DFT results

Crystal	Symmetry	System	Functional	Remark	Result	measured
Ag3La5	I4/mcm	(310) surface	DFT (r2SCAN)	-	surface energy 0.83 J/m2	-
α-Co2Si	-	(210) surface	DFT (r2SCAN)	-	surface energy 2.13 J/m2	-
MnMg6O8	Fm-3m	-	r2SCAN, for its lowest face	-	surface energy 1.14 J/m²	-
Ca5P8	C2/m	(131) surface	r2SCAN+rVV10	-	surface energy 0.77 J/m2	-
natisite-type VLi2SiO5	-	-	r2SCAN+U	-	largest atomic moment 0.71 μB; magnetisation 0.00 T; lead of parallel spins over the best other order -1 meV per magnetic atom	ordered moment 0.55 μB (powder, for V, 1.5 K, polarised neutron diffraction)
Sr5P2O2	P4/mmm	-	r2SCAN+rVV10	-	volume 24.7 Å³/atom	-
VTiP	Pnma	-	r2SCAN+rVV10	-	volume 13.4 Å³/atom	-
FeY	R-3m	-	DFT (r2SCAN)	-	density 5.09 g/cm³; energy above competing phases 153 meV/atom; cohesive energy 4.25 eV/atom; states at Fermi level 0.96 per eV per atom	-
Co3Cs4F10	Cmce	(111) surface	DFT (r2SCAN)	-	surface energy 0.32 J/m2	-
CdAu8	I4/mmm	(100) surface	DFT (r2SCAN)	-	surface energy 0.98 J/m2	-
Y4Sr3O9	R3	-	hybrid DFT (HSE06)	-	calculated least direct gap 5.01 eV	-
Rh7Sc4Ge6	Im-3m	(211) surface	DFT (r2SCAN)	-	work function 4.17 eV	-
V2Ti3Ge3	P63/mcm	-	DFT (r2SCAN)	-	volume 15.1 Å³/atom	-
NaCl	P63/mmc	-	DFT (r2SCAN)	-	formation energy -2.04 eV/atom	NaCl (phase not stated): formation enthalpy -411 kJ/mol (standard enthalpy)
D024 Pd3Zr	-	-	DFT (r2SCAN)	-	net magnetic moment 0.00 μB/atom	-
ZrVSi	P4/nmm	-	DFT (r2SCAN)	the magnetic order is undecided	net magnetic moment 0.00 μB/atom	-